Calculated properties

r2SCAN+rVV10 gives substitutional Ni on the Ag site (Ni_Ag) in stannite CdAg2GeSe4 (1-in-10 replacement) a net spin magnetization integrated over the cell of 1.074 Bohr magnetons and a maximum atom-resolved spin moment of 0.890 Bohr magnetons.

r²SCAN gives the (100) surface plane of GaVHf (P4/nmm) (film thickness 9.2 Å) a D(E) averaged from about 0.2 eV below to about 0.2 eV above EF of 0.962 states/eV per atom.

MACE-MPA-0 (machine-learned potential) gives Fe2Co3Ni2 (C2/m) (remark: without LO-TO splitting) an ω_max(Γ) of 229 cm^-1.

optPBE-vdW gives SnMgPAs (Cc) a hole eff. mass (directional harmonic avg.) of 0.207 m0.

rev-vdW-DF2 predicts that ordered Bi3Te3.5S0.5 (Cm) has a D(E) averaged from about 0.4 eV below to about 0.4 eV above EF of 0.436 states/eV per atom.

AM05 gives Ca5Ge3O (Fmmm) a D(E) averaged from about 0.4 eV below to about 0.4 eV above EF of 0.542 states/eV per atom.

GGA-PBEsol predicts that the (10-10) surface plane of InPd2Sr (P6_3/mmc) (film thickness 7.9 Å) (remark: doubtful) has a D(E) averaged from about 0.2 eV below to about 0.2 eV above EF of 0.525 states/eV per atom.

N12 gives substitutional Zr on the Ti site (Zr_Ti) in Pd2Ti (I4/mmm) (1-in-9 replacement) a ΔE_sub of -0.31 eV.

r²SCAN predicts that substitutional Br on the Te site (Br_Te) in Pb3S2Te (P-1) (1-in-4 replacement) has a ΔE_sub of -0.35 eV.

r²SCAN gives ordered ZnSi0.5Ge0.5As2 (Ama2) an atomic volume of 22.1 A^3/atom.

When NbKO3 (P4mm) is measured, the volume is 12.98 Å³/atom (diffraction). GGA-PBEsol predicts that cubic perovskite NbKO3 has an atomic volume of 12.7 A^3/atom.

In the lab, bulk W (β, Pm-3n) shows a band gap of 0 eV (a metal, no gap). GGA-PBEsol predicts that the (110) surface of W (Pm-3n) (15.1 Å film) has a theoretical band gap Eg of 0.00 eV.

GGA-PBEsol predicts that RuNb4Ta5 (P4/mmm) has a D(E) averaged from about 0.2 eV below to about 0.2 eV above EF of 1.033 states/eV per atom, a G_Hill of 61.78 GPa, a VRH Young's modulus of 168.8 GPa, a c11 of 294.2 GPa, a c12 of 182.8 GPa and a c13 of 156.8 GPa.

r2SCAN+rVV10+SOC predicts that substitutional Zn on the Al site (Zn_Al) (next to 8 Al and 4 Nb) in Al5NbTi2 (I4/mmm) (1-in-25 replacement) has a D(E) averaged from about 0.4 eV below to about 0.4 eV above EF of 0.534 states/eV per atom.

GGA-PBEsol predicts that a neutral Cu vacancy (V_Cu) (next to 12 Cu) in Cu3Ag4 (R-3m) (28-atom simulation cell) has a D(E) averaged from about 0.4 eV below to about 0.4 eV above EF of 0.288 states/eV per atom.

r²SCAN predicts that Si substituting for Ga (site 1 of 2) in Sr3GaSb3 (P21/c) (1 in 8) has a ΔE_sub of 1.44 eV.

SOGGA predicts that the (11-20) surface plane of Al2WV3C2 (P3m1) (film thickness 7.3 Å) has a theoretical band gap Eg of 0.00 eV.

r²SCAN predicts that Bi5Sb7 (Cm) has a shortest interatomic distance d_min of 2.907 angstrom.

GGA-PBEsol gives neutral interstitial Cr (Cr_i) in CrTl2AgCl6 (C2/m) (30-atom simulation cell) a net spin magnetization integrated over the cell of 15 Bohr magnetons and a maximum atom-resolved spin moment of 3.335 Bohr magnetons.

GGA-PBEsol predicts that a neutral Sn vacancy (V_Sn) (site 2 of 3) in Sn5Pd2Mg4 (P2/m) (33-atom simulation cell) has a D(E) averaged from about 0.4 eV below to about 0.4 eV above EF of 0.379 states/eV per atom.

HSE gives substitutional Fe on the Ni site (Fe_Ni) in NiSi (Pmmn) (1-in-16 replacement) a D(E) averaged from about 0.4 eV below to about 0.4 eV above EF of 0.162 states/eV per atom.

GGA-PBEsol gives a neutral Zr vacancy (V_Zr) (13-fold site) in AgPdZr4 (P4/mmm) (24-atom simulation cell) a D(E) averaged from about 0.4 eV below to about 0.4 eV above EF of 0.822 states/eV per atom.

PET-OMat-S (machine-learned potential) gives a neutral Te vacancy (V_Te) (site 2 of 8) in ordered Cd0.125Hg0.125Zn0.75Te (Cm) (32-atom host supercell, chemical potentials taken from the elemental phases) an E_f of 2.73 eV.

PBEsol+SOC predicts that substitutional Ni on the Li site (Ni_Li) in ilmenite-type NbLiO3 (1-in-8 replacement) has a net spin magnetization integrated over the cell of 0.999 Bohr magnetons, a maximum atom-resolved spin moment of 1.063 Bohr magnetons and a maximum on-site orbital magnetic moment (absolute value) of 0.138 Bohr magnetons.